| Formula | Symmetry | System | Theory | Remark | Result | measured |
|---|---|---|---|---|---|---|
| AuCuIn₂Se₄ | I4̄, tetragonal | - | HISS+SOC | - | calculated direct gap E_g,dir 0.788 eV; directionally averaged hole effective mass (harmonic mean) 0.176 m₀ | - |
| Ca2Sb2O7 | C2/m | - | SOGGA | - | average volume per atom 16.1 Å3/atom | Ca2Sb2O7 (Fd-3m): volume = 12.27 Å³/atom (diffraction) |
| In₂Ga₃P₂As₃ | Imm2, orthorhombic | +2% biaxial strain in the (001) plane | PBEsol | - | calculated energy gap 0.20 eV | - |
| Sc₄SnN₂Se | P6̄m2, hexagonal | - | r2SCAN+SOC | - | calculated energy gap 0.00 eV | - |
| ScAgAl | Amm2, orthorhombic | - | OFR2 | - | density of states N(E) averaged over approximately E_F ± 0.4 eV 0.661 states/eV per atom | - |
| TiRhCuAl | F4̄3m, cubic | - | BEEF-vdW | without LO-TO splitting | maximum zone-center phonon frequency (no LO-TO splitting) 284 cm⁻¹ | - |
| Cs₂Li₂PtO₄ | C2/m, monoclinic | - | r2SCAN+D3(BJ)-ATM | doubtful | directionally averaged hole effective mass (harmonic mean) 2.645 m₀ | - |
| TaPt | P4/nmm, tetragonal | -3% biaxial strain in the (100) plane | PET-OMat-S (machine-learned potential) | - | average volume per atom 16.7 Å3/atom | - |
| NaAuBaTe₂ | P2/c, monoclinic | - | r²SCAN | - | directionally averaged hole effective mass (harmonic mean) 0.598 m₀; highest zone-center phonon frequency of the computed cell 192.8 cm⁻¹ | - |
| Ge4S2SeTe | C2/m | - | HSE06 | - | ΔH_f -0.08 eV atom⁻¹ | - |
| ordered Sn₀.₂₅Si₀.₃₇₅Ge₀.₃₇₅ | Pm, monoclinic | +2% uniaxial strain along [001] | ωB97X | - | calculated energy gap 4.83 eV | - |
| Mg₂ZnAl₆ | C2/m, monoclinic | - | PET-MAD-S 1.6 (machine-learned potential) | - | average volume per atom 18.1 Å3/atom | - |
| RbAlC2O6 | R-3 | - | PET-OMat-S (machine-learned potential) | - | average volume per atom 12.6 Å3/atom | - |
| CoIn4 | Pm-3m | - | PBEsol | without LO-TO splitting | maximum zone-center phonon frequency (no LO-TO splitting) 289 cm⁻¹ | - |
| Sb₂S₂Te | R3̄m, rhombohedral | +0.75% biaxial strain in the (0001) plane | rev-vdW-DF2 | - | average volume per atom 27.0 Å3/atom | - |
| MnSiO₃ | Pmma, orthorhombic | on the lattice of CuSiO3 | rVV10 | - | frequency of the lowest Γ-point optical mode (negative values denote imaginary frequencies) -59.86 cm⁻¹ | - |
| Ag₂HgSnS₂Te₂ | C2, monoclinic | - | HSE06 | - | average volume per atom 29.1 Å3/atom | - |
| Ga2Al4N3As3 | Cm | - | r²SCAN | doubtful: it includes the strain energy of another functional's geometry | ΔH_f -0.61 eV atom⁻¹ | - |
| Ti₂W₂Ru | I4/mmm, tetragonal | - | SCAN | - | density of states N(E) averaged over approximately E_F ± 0.2 eV 0.529 states/eV per atom | - |
| CaMn₂P₂ | P3̄m1, trigonal | +1.5% uniaxial strain along [0001], other dimensions held | r2SCAN+SOC | - | net magnetization 1.26 Bohr magnetons per atom | - |
| Ga₄Te₃SSe₂ | Cm, monoclinic | - | PBEsol | - | electron effective mass m* 0.34 m₀ | - |
| BaTeWO₆ | P3, trigonal | - | PBEsol | - | second-order elastic constant C33 43.71 GPa; second-order elastic constant C44 27.87 GPa; Voigt-Reuss-Hill Poisson ratio ν_VRH 0.330; longitudinal acoustic velocity (polycrystalline average) 3.477 km/s; polycrystalline transverse sound velocity 1.753 km/s; Debye temperature Θ_D from the average sound velocity 231.8 K | - |
| In₇P₂As₃Sb₂ | R3m, rhombohedral | -2.25% uniaxial strain along [1-100], other dimensions held | r²SCAN | - | frequency of the lowest Γ-point optical mode (negative values denote imaginary frequencies) 22.82 cm⁻¹ | - |
| WCo₂B₄ | Immm, orthorhombic | - | PET-OMat-S (machine-learned potential) | - | ΔH_f -0.34 eV atom⁻¹ | - |
| Ta₄W₃Al | Pmmm, orthorhombic | - | PBEsol | - | frequency of the lowest Γ-point optical mode (negative values denote imaginary frequencies) 69.03 cm⁻¹; electron-phonon coupling constant λ 0.284; electron mean free path at 300 K 9.076 nm | - |
| IrNiCuAl₃ | P4mm, tetragonal | - | optB88-vdW | - | ΔH_f -0.63 eV atom⁻¹ | - |
| Pt₂Te | P6₃/mmc, hexagonal | +4.5% uniaxial strain along [1-100] | r²SCAN | - | mean transverse normal strain -1.724 % | - |
| ordered Hf₀.₅Ti₀.₅Li | P4mm, tetragonal | on the lattice of HfTiAg2 | r²SCAN | - | density of states N(E) averaged over approximately E_F ± 0.2 eV 0.763 states/eV per atom; average v_F 3.301 10⁵ m/s; directionally averaged bare plasma frequency 3.682 eV; unscreened plasma energy in the basal plane 3.887 eV; ω_p ∥ c 3.234 eV; orientationally averaged ρλ figure of merit 13.34 10⁻¹⁶ Ω m² | - |
| Y₅GaN₆ | P2/m, monoclinic | on the lattice of Sc5GaN6 | HSE06 | - | average nearest-neighbor distance 2.196 Å; mean Y-site bond distance (CN = 6) 2.242 Å | - |
| In₄Al₃P₂Sb₅ | R3m, rhombohedral | - | r2SCAN0+SOC | - | average volume per atom 29.3 Å3/atom | - |
| Zr₃PtS₄Se₂Te₂ | P1, triclinic | - | r2SCAN+D3(BJ) | - | calculated energy gap 0.59 eV | - |
| ordered Si₀.₅Ge₀.₅N | Pmn2₁, orthorhombic | - | PBEsol | - | ΔH_f -0.51 eV atom⁻¹ | - |